DFT results

trigonal MgO2Zn in P-3m1, trigonal (+2.4% uniaxial deformation along [11-20], cell otherwise fixed) was studied in r2SCAN, where its lowest optical phonon at the zone centre (negative if imaginary) equals 78.11 cm⁻¹.
AgCrS2 in C2/m (+1.2% biaxial strain in the (001) plane) was studied in PBEsol, where its volume equals 18.2 Å³/atom. Experiment gives unstrained AgCrS2 (R3m) a volume of 18.11 Å³/atom (diffraction).
hexagonal AgCs5Te3 in P-62m, hexagonal was studied in PET-OMat-S (machine-learned potential) (remark: without LO-TO splitting), where its top optical phonon equals 118 cm-1.
Within PET-OMat-S (machine-learned potential), monoclinic Al2In6N7P in Cm, monoclinic is found to have a lowest optical phonon at the zone centre (negative if imaginary) of 47.09 cm⁻¹.